compound, symmetry, system, experimental value, method, remark, theoretical smallest direct gap [eV]
Al2PAs, R3m, +1.5% biaxial strain in the (0001) plane, -, DFT-LDA, -, 1.979
O3-NaCoO2, R-3m, at 20 GPa, -, B3LYP, "doubtful: the step to a band edge, which was taken from another method's bands, may not hold here", 4.309
LiCuBr2, Pmn21, -, -, DFT (r2SCAN), -, 1.901
spinel Sn₃N₄, Fd3̄m, -, "band gap 1.55 eV (γ, spinel)", HSE06@PBE, -, 1.199
orthorhombic niobium oxide (Nb₂O₅), Pbam, "+1.5% biaxial strain in the (001) plane, other dimensions held", "unstrained Nb2O5 (orthorhombic T-phase, Pbam): band gap 3.42 eV (powder, UV-vis spectroscopy)", hybrid DFT (HSE06), -, 3.950
hexagonal indium oxide (In₂O₃), P6/mmm, -, "In2O3 (Ia-3): band gap 2.93 eV (single crystal, photoelectron spectroscopy)", PBE+D3, -, 0.610
monoclinic indium gallium oxide (InGa₃O₆), Cm, +0.5% biaxial strain in the (001) plane, "In0.5Ga1.5O3 (alloy, monoclinic beta-Ga2O3 type (dominant), C2/m): band gap 4.55 eV (film)", PBE+D4, -, 1.542
GaSbSeTe2, -, sheet, -, DFT (r2SCAN), -, 1.157
tetragonal indium gallium nitride (InGa₂N₃), I4̄m2, -, -, GW (G0W0 from PBE), -, 1.449
monoclinic K₆Si₂O₇, P2₁/c, +2.4% uniaxial strain along [010], -, DFT (PBEsol), -, 3.651
tetragonal indium gallium selenide (InGaSe₂), I4/mcm, +0.8% uniaxial strain along [100], -, TASK, -, 0.567
cubic CaSrZrSnO₆, F4̄3m, -, -, HSE06@PBE, -, 5.644
tetragonal thallium telluride (Tl₂Te₅), I4/m, -, -, AM05, doubtful: the gap is so narrow that the bands may be crossed or inverted, 0.161
SnGeSi2O8, Cmmm, at 5 GPa, -, DFT (PBEsol), -, 2.735
bismuth telluride (Bi₂Te₃), -, "ultrathin sheet, +2% biaxial strain in its plane", -, DFT (PBEsol), -, 1.166
orthorhombic scandium indium nitride (Sc₂InN₃), Immm, -, -, hybrid DFT (HSE06), -, 2.843